formula & symmetry & case & method & remark & result & measured \\
\hline
matlockite-type SrClF & P4/nmm & - & LDA & - & bulk modulus B 64 GPa & bulk modulus = 61 GPa \\
rocksalt LaSb & - & - & vdW-DF3-opt2 & - & theoretical band gap 0.0 eV & band gap = 0 eV (NaCl type, a metal, no gap) \\
CePt & Cmcm & - & r²SCAN & - & magnetic moment 0.5 μB per atom & - \\
D022 VAl$_3$ & - & - & MS2 & - & volume 14 A^3/atom & - \\
Ca3ZrSi2O9 & P21/c & - & revPBE+D3 & - & volume 13 A^3/atom & volume = 13.05 Å³/atom (diffraction) \\
MgFe2O4 & Imma & on the r2SCAN+U structure & CAM-B3LYP & - & theoretical band gap 5.8 eV & - \\
chalcopyrite CdSiAs$_2$ & I$\bar{4}$2d & - & r²SCAN+rVV10 & - & atomisation energy per atom 3.26 eV atom⁻¹ & - \\
ThOSe & P4/nmm & - & rVV10 & - & theoretical min. direct gap 0.89 eV & band gap = 1.65 eV (single crystal, single-crystal optical absorption) \\
TmAu2 & I4/mmm & - & PBE & - & E$_{form}$ -0.9 eV atom⁻¹ & - \\
rhombohedral perovskite CsGeCl$_3$ & - & - & r²SCAN+D3 & - & theoretical band gap 2.1 eV & - \\
chalcopyrite LiInTe2 & I-42d & - & r²SCAN, corrected for spin-orbit coupling & - & E$_{form}$ -0.8 eV atom⁻¹ & - \\
spinel HgCr$_2$S$_4$ & - & - & r²SCAN+D3 & D3 may have made this false & volume 19 A^3/atom & - \\
K$_2$FeGe$_3$Se$_8$ & P2$_1$ & - & r²SCAN+D4 & - & spin moment at the Fe site 3.32 Bohr magnetons & - \\
KEuPSe$_4$ & P2$_1$/m & - & r²SCAN+D4 & - & volume 29 A^3/atom & volume = 29.30 Å³/atom (173 K, diffraction) \\
C14 Laves phase HfMn$_2$ & - & - & BEEF-vdW & - & spin moment at the Hf site 0.06 Bohr magnetons; spin moment at the Mn site 1.62 Bohr magnetons & - \\
zincblende HgSe & F$\bar{4}$3m & - & PBE0 & - & E$_{form}$ -0.3 eV atom⁻¹ & formation enthalpy = -59 kJ/mol (cubic) \\